Simulation summary

compound & space group & case & lab value & method & remark & result \\
\hline
triclinic hafnium zirconium platinum selenide HfZr₂PtSe₈ & P1 & - & - & mBEEF & doubtful: it includes the strain energy of another functional's geometry & energy relative to the P2/m order 8.355 meV/atom \\
Al7Sb5As2 & R3m & at 1.5 GPa & - & DFT (LDA) & - & calculated band gap 0.59 eV \\
CSe2 & Pa-3 & - & - & MACE-MPA-0 (machine-learned potential) & doubtful: it includes the strain energy of another functional's geometry & energy of formation 1.52 eV per atom \\
orthorhombic Co₃Ni₃GeSi₅ & Pmm2 & -0.5% (001) biaxial strain & - & PET-OMat-S (machine-learned potential) & - & volume 11.6 Å³ per atom \\
Na2CdSiSe4 & I-42m & - & - & WC & - & volume 27.7 Å³ per atom \\
monoclinic Pb₂Cd₄Se₃Te₃ & Cm & 3 GPa & - & GW (G0W0@r²SCAN) & - & calculated smallest direct gap 1.824 eV \\
trigonal intermetallic Rh₅Co & P3̄m1 & +1% biaxial (0001) strain at constant perpendicular cell length & - & DFT (PBEsol) & - & density of states within about 0.2 eV of the Fermi level 1.321 states/eV per atom; spin polarisation near the Fermi level -7.64 %; largest spin moment on one atom 1.714 μB; magnetocrystalline anisotropy per volume (positive for an easy axis) 0.263 MJ/m³; orbital moment of the most magnetic element 0.102 μB; energy relative to the unstrained cell 5.257 meV/atom \\
monoclinic ordered RbTe₀.₇₅Se₀.₂₅ & Pm & - & - & revTPSS & - & onset of strong absorption (10 per μm) 1.772 eV; reflectance at 589 nm 27.96 %; refractive index at 589 nm 2.442; extinction coefficient at 589 nm 1.308; refractive index at 193 nm 1.448; extinction coefficient at 193 nm 1.473 \\
monoclinic Al₂Se₃S₂ & Cm & [010] axis strained uniaxially by -2% & - & r²SCAN+D3(BJ) & doubtful & hole mass (harmonic mean over directions) 1.195 m_e \\
rhombohedral MgCdC₂O₆ & R3̄ & keeping the MgFeC₂O₆ lattice & - & hybrid DFT (HSE06) & - & calculated smallest direct gap 7.000 eV \\
Ba2CoCuN & P4/mmm & - & - & MS0 & - & density of states within about 0.2 eV of the Fermi level 0.442 states/eV per atom \\
hexagonal cesium cobalt chloride CsCoCl₃ & P6₃/mmc & +2.25% (0001) biaxial strain & unstrained CsCoCl3 (P63/mmc): volume = 27.09 Å³/atom (diffraction) & DFT (PBEsol) & - & volume 26.4 Å³ per atom \\